Simulation summary

formula  space group  system  theory  remark  result  observed
PtSi₃Y₂  P6/mmm  Ti_{Y} defect (next to 12 Si), site fraction 1/8  SCAN  doubtful: it includes the strain energy of another functional's geometry  substitution energy 2.25 eV  -
Co₂GaIr  F-43m  -  r²SCAN  -  DOS within ~0.2 eV of EF 0.820 states/eV per atom; average Fermi velocity 2.905 10⁵ m/s; electron spin polarization in an energy window around EF -60.89 %; maximum local spin moment 2.009 Bohr magnetons  -
HfS₆Sn₂  P-3m1  V_{Hf}× defect, relative to the pure elements, supercell of 36 atoms  LDA  doubtful: it includes the strain energy of another functional's geometry  defect formation energy 9.11 eV  -
PdRh₂  I4/mmm  Ni_{Rh} defect, site fraction 1/18  r²SCAN+rVV10  doubtful: the cells may be in different spin or electronic states, so their differences needn't come from the stated change  substitution energy -0.13 eV  -
CuTe₄Zr₂  I4₁/amd  Zn_{Cu} defect, site fraction 1/4  HSE06  doubtful: the cells may differ in a second way, such as a distortion that only some of them made, so their differences needn't come from the stated change  DOS within ~0.4 eV of EF 0.314 states/eV per atom  -
Mo₃NbS₂Se₆  P3m1  Moᵢ× defect, relative to the pure elements, supercell of 36 atoms  revTPSS  doubtful: it includes the strain energy of another functional's geometry  defect formation energy 1.41 eV  -
Hf3RhCu2  P4/mmm  (110) surface, 9.2 Å film  HSE06  -  DOS within ~0.2 eV of EF 0.669 states/eV per atom  -
ordered W₀.₅Mo₀.₅Ge₂ (110) surface  P4/mmm  9.3-Å-thick slab  PET-OMAD-S (machine-learned potential)  -  surface energy γ 1.66 J/m^2  -
InSnSe3  P-1  (001) surface, 7.2 Å film  HSE06  -  calculated minimum direct energy gap 2.241 eV  -
GeO₈TiZr₂  Imm2  Oᵢ× defect, 36-site supercell  TPSSh  -  calculated maximum bandgap in the neighbourhood of the Fermi energy 3.708 eV; calculated occupied-unoccupied gap 3.708 eV  -
CaGa₂Ni  Cmcm  -  r²SCAN  -  atomic volume 18.0 Å³ per atom  volume 18.29 Å³/atom (293 K, diffraction)
Bi₄O₁₂Si₃  I-43d  W_{Bi} defect, site fraction 1/8  r²SCAN  -  cell spin magnetic moment 3 Bohr magnetons  -
ordered Si₀.₅Ge₀.₅  P1  Bi_{Si} defect (site 6 of 7), site fraction 1/14  PET-OMAD-S (machine-learned potential)  -  substitution energy 1.30 eV  -
HfZrN  P3m1  (11-20) surface, 8.1 Å film  r²SCAN+SOC  doubtful: it includes the strain energy of another functional's geometry  surface energy γ 2.20 J/m^2  -
LaSe2  C2/m  -  r²SCAN  -  lattice parameter a 8.388 Å; b-axis length 5.398 Å; c-axis length 7.998 Å  -
ordered Mg₀.₂₅Cd₀.₂₅Zn₀.₅S  I-42m  -  PET-OMAD-S (machine-learned potential)  -  polycrystalline shear modulus in the Voigt-Reuss-Hill approximation 23.66 GPa; Young's modulus E in the Hill approximation 63.42 GPa; second-order elastic constant C11 83.24 GPa; second-order elastic constant C12 56.35 GPa; second-order elastic constant C13 56.86 GPa; second-order elastic constant C33 89.23 GPa  -